K3Ho(PO4)2 in P21/m, at 600 K by DFT-r2SCAN -> percent 4-phonon contribution to τ⁻¹ of heat-carrying phonons 17, coherence contribution to lattice thermal conductivity in percent 42
α-GeTe in R3m by vdW-DF-cx -> G (polycrystalline average) 31.5 GPa, tensile modulus (isotropic) 75.4 GPa, isotropic Poisson's ratio 0.198, c11 102 GPa, c12 17.4 GPa, c13 24.9 GPa; vs measured: shear modulus 23.4 GPa (ultrasonic pulse-echo time of flight), Young's modulus 50.9 GPa (resonant ultrasound spectroscopy at room temperature), Poisson's ratio 0.27 (resonant ultrasound spectroscopy at room temperature)
Cr2ZrTe4 in C2/m by r²SCAN with spin–orbit coupling -> magnetocrystalline anisotropy K 0.33 MJ/m³, magnetocrystalline anisotropy field μ₀H_A 1.7 T
double perovskite Sr2ZnMoO6 in I4/m, substitutional niobium on the molybdenum site, Δμ at the growth limit of lowest defect ΔHf by r²SCAN with HSE06 band edges -> defect formation energy ΔHD,q (q = -1, EF = EV) 2.18 eV
K2NiI2Br2 in Fmmm by r²SCAN+U+rVV10 -> hole effective mass along the b axis 0.52 m_e, effective mass of holes in the c direction 0.92 m_e
BaCa2Cu in P4/mmm by DFT-r2SCAN -> resistivity × MFP, worst axis 184 ×10⁻¹⁶ Ω m²
CaLaNi2 in Amm2 by DFT-r2SCAN -> lowest bulk plasmon energy 9.39 eV, width of the hyperbolic region 0.00 eV
K2Zn(H2P2O7)2·2H2O in P-1, vacant hydrogen site, crystallographic site 2i, (x, y, z) = (0.45, 0.23, 0.43) by r²SCAN with HSE06 band edges -> N_unpaired (q = +1) 0.00, N_unpaired (q = 0) 1, N_unpaired (q = -1) 0.00
Na2BeB2O5 in C2/c, substitutional vanadium on the sodium site by r²SCAN with HSE06 band edges -> charge-state transition level (2+/3+) referenced to the VBM 0.47 eV, charge-state transition level (2+/3+) under the CBM 6.29 eV, charge-state transition level (+/2+) referenced to the VBM 2.54 eV, charge-state transition level (+/2+) under the CBM 4.22 eV, charge-state transition level (0/+) referenced to the VBM 5.92 eV, charge-state transition level (0/+) under the CBM 0.84 eV
C22H8F8 in P-1, substitutional sulfur on the fluorine site, most favourable growth environment for this defect, position 2i, (x, y, z) = (0.49, 0.99, 0.35) by r²SCAN+rVV10 with HSE06 band edges (remark: further charges may be stable) -> energy of defect formation with the Fermi level at the gap centre 0.70 eV
SrSn3Se4 in Pm by r²SCAN with spin–orbit coupling (remark: The undoped crystal's own electrons and holes change the coefficient by 10 μV/K or more up to 10¹⁸ per cm³ at 900 K, and the second set's often at heavier doping and lower temperature too. Those values hang on the gap, and on giving electrons and holes the same relaxation time. r2SCAN usually makes a gap too narrow. HSE06 gives these bands a gap of 0.83 eV) -> intrinsic Seebeck coefficient at 300 K with DOS scattering -160 μV/K
CoPd in Cmmm by r²SCAN with spin–orbit coupling -> orbital magnetic moment of palladium with spins along the b axis 0.035 μ_B, Pd orbital magnetic moment (spin quantization axis along a) 0.033 μ_B